Calculated properties

MACE-MPA-0 (machine-learned potential) predicts that HfNbW2Si2 (Amm2, #38) has a lowest optical phonon at the zone centre (negative if imaginary) of 38.14 cm⁻¹.
HSE06+D3 predicts that C<sub>6</sub>H<sub>16</sub>O<sub>14</sub> (P-1) has a longest distance from H to its first shell of neighbours of 1.002 Å.
LDA gives SbAlAs<sub>2</sub> (P3m1) a formation energy of -0.01 eV/atom.
PBEsol+D3(BJ)-ATM+SOC gives face-centered cubic Ar a calculated band gap of 8.51 eV. In experiments on Ar (Fm-3m), the band gap is 14.2 eV (fcc).
rev-vdW-DF2 predicts that 1T-VTe<sub>2</sub> (+3% biaxial strain in the (0001) plane) has a lattice constant a of 3.725 Å, a lattice constant c of 6.349 Å, a density of 6.662 g/cm³, a mean distance to the nearest neighbour of 2.713 Å, a shortest distance from Te to its first shell of neighbours of 2.713 Å and a longest distance from Te to its first shell of neighbours of 2.713 Å. When unstrained VTe2 (CdI2 type, P-3m1) is measured, a = 3.689, c = 6.405 Å.
GFN1-xTB (tight binding) gives Nb<sub>2</sub>WMoSe<sub>8</sub> (Pmm2) (+2.25% uniaxial strain along [100]) (remark: doubtful: it relaxed to a cell whose proportions differ from the given one's by over 8%) a density of states within about 0.4 eV of the Fermi level of 0.568 states/eV per atom, an energy relative to the unstrained cell of 3.143 meV/atom and a uniaxial stress, positive in tension of 2.243 GPa.
SevenNet-l3i5 (machine-learned potential) gives Ba<sub>6</sub>Mo<sub>3</sub>O<sub>14</sub> (P3) an elastic constant C44 of 20.44 GPa, a Poisson's ratio (Hill average) of 0.331, a longitudinal speed of sound in a polycrystal of 3.433 km/s, a transverse speed of sound in a polycrystal of 1.726 km/s and an elastic Debye temperature of 215.6 K.
PBEsol+D3(BJ) predicts that Li<sub>2</sub>GeO<sub>3</sub> (Cmc2<sub>1</sub>) has a calculated band gap of 3.70 eV. Experiment gives Li2GeO3 (Cmc21) an optical gap of 6.0 eV.
PET-OMat-S (machine-learned potential) predicts that NiCu<sub>3</sub>InBi (P3m1) (remark: doubtful: it relaxed to a cell whose proportions differ from the given one's by over 8%) has a lowest optical phonon at the zone centre (negative if imaginary) of 56.31 cm⁻¹.
PBEsol gives Mo<sub>2</sub>Co<sub>5</sub>Rh (Amm2) (+3% biaxial strain in the (010) plane) a magnetic moment of 0.24 μB/atom.
DD-PBE0 predicts that C<sub>5</sub>FeO<sub>5</sub> (C2/c) (at 1.5 GPa) has a calculated band gap of 6.51 eV.
r²SCAN gives PtZn7Ni (Fmm2) an elastic Debye temperature of 280.5 K.
r²SCAN predicts that YFeTl<sub>5</sub> (I4/mmm) has a volume of 25.1 Å³/atom.
PBEsol predicts that Y<sub>3</sub>TaCo<sub>8</sub> (R3m) has a density of 9.137 g/cm³, a mean distance to the nearest neighbour of 2.553 Å, a lattice constant a of 4.909 Å, a lattice constant c of 24.01 Å and a mean distance from the Ta site to its 16 nearest neighbours of 2.876 Å.
HSEsol gives ordered K<sub>0.6</sub>Na<sub>0.4</sub>Br (I4/mmm) (on the lattice of K3In2Br5) a calculated band gap of 4.91 eV.
PBEsol predicts that Cs<sub>4</sub>CdSc<sub>2</sub>Cl<sub>12</sub> (R-3m) (+3.38% shear strain between [11-20] and [1-100]) has a calculated band gap of 3.62 eV.
GFN1-xTB (tight binding) predicts that V<sub>4</sub>TiC<sub>5</sub> (R-3m) (at 6 GPa) has a volume of 8.6 Å³/atom.
MACE-MPA-0 (machine-learned potential) gives RuAgCu2 (P2/m) (remark: without LO-TO splitting) a highest zone-center phonon of 223 cm-1.
HSEsol predicts that ordered RuSi<sub>0.5</sub>Ge<sub>0.5</sub> (P2<sub>1</sub>) has a calculated band gap of 0.64 eV. Experimentally, RuSi0.5Ge0.5 (alloy, P213) has a band gap of 0.2 eV (electrical transport).
r2SCAN0 predicts that ordered RuAs<sub>1.5</sub>P<sub>0.5</sub> (Pm) (+1.2% biaxial strain in the (001) plane) has a calculated band gap of 1.65 eV.
PET-OMat-S (machine-learned potential) predicts that LiNbFeSn (F-43m) (+1% biaxial strain in the (001) plane) has a volume of 14.8 Å³/atom.
r²SCAN predicts that YAlO2S (P4mm) (-3.6% biaxial strain in the (001) plane) has a volume of 13.9 Å³/atom.
MACE-MPA-0 (machine-learned potential) gives FePt<sub>2</sub>Ni<sub>6</sub> (C2/m) a lowest optical phonon at the zone centre (negative if imaginary) of 95.25 cm⁻¹.
HISS predicts that Ag2CoAu9 (C2/m) has a calculated band gap of 0.00 eV.